compound; symmetry; system; functional; result; experimental value
Ga2 I3; P2_1/c; -; PBEsol; mean atomic volume 36.3 Å^3/atom; volume 37.40 Å³/atom (diffraction)
Cd2Zn3S2Se3; Cm; neutral S-on-Se antisite (next to 4 Zn), 30-atom cell; DD-r²SCANH; "calculated widest gap in the density of states around EF 2.019 eV; calculated occupied-unoccupied gap 2.019 eV"; -
La1 Mn6 P8 Rh6 Sc1; P-6m2; -; OFR2; "average DOS within approximately ±0.4 eV of the Fermi level 0.581 states/eV per atom; spin polarization near the Fermi level -17.46 %; maximum spin magnetic moment on a single atom 1.580 μB"; -
(001)-oriented Al12 Cr1 surface; Im-3; 11.2 Å slab; PBEsol+DMFT; "largest long-lived d-shell local moment in the paramagnetic state 0.825 μB; maximum short-time (τ = 0) d-shell moment 2.166 μB; quasiparticle mass renormalization 1.234"; -
Co5 Fe2 Ni3; P3m1; -; HISS; "average DOS within approximately ±0.4 eV of the Fermi level 0.265 states/eV per atom; spin polarization near the Fermi level -25.99 %; maximum spin magnetic moment on a single atom 3.058 μB"; -
(001)-oriented Ir1 Pd1 Sr4 surface; C2/c; 6.4 Å slab; PBEsol; work function φ 2.48 eV; -
Au4 Cu1 Sn3; P-6m2; copper-site nickel, site fraction 1/4; r2SCAN; average DOS within approximately ±0.4 eV of the Fermi level 0.436 states/eV per atom; -
Co1 Fe5; P-3m1; -; PBEsol; "average DOS within approximately ±0.2 eV of the Fermi level 0.838 states/eV per atom; spin polarization near the Fermi level 28.56 %; maximum spin magnetic moment on a single atom 2.495 μB"; -